Computed values

Compound  Space group  System  Functional  Remark  Result  lab value
Sn3Si2GeN8  Cm  -  r²SCAN  without LO-TO splitting  maximum zone-center phonon frequency (no LO-TO splitting) 889 1/cm  -
WAl2  P6422  -  r²SCAN  -  a 4.834 angstrom; length of lattice vector c 6.756 angstrom; crystal density 8.664 g/cm³; average nearest-neighbour interatomic distance 2.645 angstrom  a = 4.742, c = 6.606 Å (X-ray diffraction)
Hf3Co4Al  R-3m  -  rev-vdW-DF2  -  theoretical energy gap 0.0 eV  -
LaIrFeB2  I-4m2  -  r²SCAN  -  E_f -0.5 eV atom⁻¹  -
BiInCl6  R-3  -  RS-DDH  -  theoretical min. direct gap 4.423 eV  -
CoPtNi2Ag4  I4mm  -  HSE06  doubtful  atomic volume 15 A^3/atom  -
Cu2HgSnSe2S2  Fmm2  (001) in-plane biaxial strain of -1.6%  SevenNet-0 (machine-learned potential)  -  strain energy 2.059 meV atom⁻¹; mean in-plane stress (negative in compression) -0.886 GPa  -
SrAu2GeO4  I222  uniaxial ε_[010] = -3%, ε_⊥ = 0  HSE06  -  average nearest-neighbour interatomic distance 1.935 angstrom; shortest Au nearest-neighbour distance 2.059 angstrom; maximum distance from Au to its first-shell neighbors 2.059 angstrom  -
MnSnSb2O8  Cmmm  -  r²SCAN  not the ground state  speed of sound (longitudinal, polycrystalline) 6.805 km s⁻¹; speed of sound (shear waves, polycrystal) 3.612 km s⁻¹; Debye temperature from elastic wave velocities 526.7 K  -
Hg2SO4  P2/c  +2.4% biaxial strain in the (001) plane  rev-vdW-DF2  -  strain energy 3.471 meV atom⁻¹; mean in-plane stress (negative in compression) 1.611 GPa  -
Zr3Co4Ge2Si2  Immm  -  r²SCAN  -  Debye temperature from elastic wave velocities 524.1 K  -
Sr2Ni2As2N  C2/m  +2% uniaxial strain along [001], other dimensions held  SevenNet-l3i5 (machine-learned potential)  -  strain energy 1.898 meV atom⁻¹; σ_uniaxial (tensile > 0) 1.463 GPa  -
Pb3HgS4  P-43m  -  SCAN  -  atomic volume 33 A^3/atom  -
TeO2  P-421m  -  r2SCAN+D3(BJ)  doubtful  length of lattice vector c 4.351 angstrom  -
ZnNi5  Cmmm  +3% axial strain in the [100] direction  r²SCAN  -  net spin moment 0.4 μB per atom  -
K2MgI4  Cmmm  -  PET-OMAD-S+D3(BJ) (machine-learned potential)  without LO-TO splitting  maximum zone-center phonon frequency (no LO-TO splitting) 220 1/cm  -